Computed values

- Br1 I1 Sr1 [C2/m, monoclinic]: HSE06 theoretical least direct gap 5.08 eV, theoretical band gap with spin-orbit coupling 4.85 eV, theoretical least direct gap with spin-orbit coupling 4.85 eV; vs expt.: Br1 I1 Sr1 (Pnma): optical gap 5.7 eV (78 K)
- Hg1 S2 Zn1 [Pna2$_{1}$, orthorhombic]: HSE06 theoretical least direct gap 1.72 eV, theoretical band gap with spin-orbit coupling 1.71 eV, theoretical least direct gap with spin-orbit coupling 1.71 eV
- Ba2 Cd1 P1 Sb1 [P2$_{1}$/m, monoclinic]: r²SCAN+rVV10 theoretical least direct gap 0.80 eV, theoretical band gap with spin-orbit coupling 0.69 eV
- BaHf(AsO4)2 [C2/m]: GW (G₀W₀@r²SCAN) theoretical least direct gap 7.25 eV, quasiparticle weight at valence top 0.78, quasiparticle weight at conduction bottom 0.84, theoretical band gap with spin-orbit coupling 7.22 eV, theoretical least direct gap with spin-orbit coupling 7.25 eV
- C$_{16}$H$_{17}$ClN$_{4}$OS [P$\bar{1}$, triclinic]: r²SCAN+rVV10 theoretical least direct gap 2.69 eV
- Cs1 Te8 Tm5 [C2/m, monoclinic]: HSE06 (remark: 4f levels left out) theoretical least direct gap 1.62 eV, theoretical band gap with spin-orbit coupling 1.15 eV, theoretical least direct gap with spin-orbit coupling 1.36 eV
- matlockite-type BaClF [P4/nmm]: GW (G₀W₀@r²SCAN) theoretical least direct gap 8.62 eV, quasiparticle weight at valence top 0.81, quasiparticle weight at conduction bottom 0.87, theoretical band gap with spin-orbit coupling 8.58 eV, theoretical least direct gap with spin-orbit coupling 8.58 eV
- B2 Eu1 K3 O6 [Pnnm, orthorhombic]: HSE06 theoretical least direct gap 2.84 eV
- Ni1 O8 P2 Sn1 [P2$_{1}$/m, monoclinic]: HSE06 theoretical least direct gap 4.62 eV, theoretical band gap with spin-orbit coupling 4.57 eV
- Al4 Ca1 Se7 [Pmn2$_{1}$, orthorhombic]: HSE06 theoretical least direct gap 3.56 eV, theoretical band gap with spin-orbit coupling 3.52 eV
- C$_{8}$H$_{17}$N$_{3}$O$_{4}$S$_{2}$ [P2$_{1}$, monoclinic]: HSE06 theoretical least direct gap 6.26 eV, theoretical band gap with spin-orbit coupling 6.26 eV
- H6 K1 Pb1 Rh1 [F$\bar{4}$3m, cubic]: r2SCAN theoretical least direct gap 2.33 eV, theoretical band gap with spin-orbit coupling 1.97 eV
- Ce1 La1 N4 Ta1 [Cmcm, orthorhombic]: HSE06 theoretical least direct gap 1.19 eV, theoretical band gap with spin-orbit coupling 1.07 eV, theoretical least direct gap with spin-orbit coupling 1.07 eV
- C$_{8}$H$_{14}$F$_{2}$O$_{5}$ [P$\bar{1}$, triclinic]: HSE06 theoretical least direct gap 7.65 eV, theoretical band gap with spin-orbit coupling 7.61 eV
- Ca1 Na1 O4 Ta1 [Cmcm, orthorhombic]: r2SCAN theoretical least direct gap 4.73 eV, theoretical band gap with spin-orbit coupling 4.64 eV
- KTlZnCl6 [P312]: HSE06 theoretical least direct gap 3.67 eV, theoretical band gap with spin-orbit coupling 3.62 eV, theoretical least direct gap with spin-orbit coupling 3.65 eV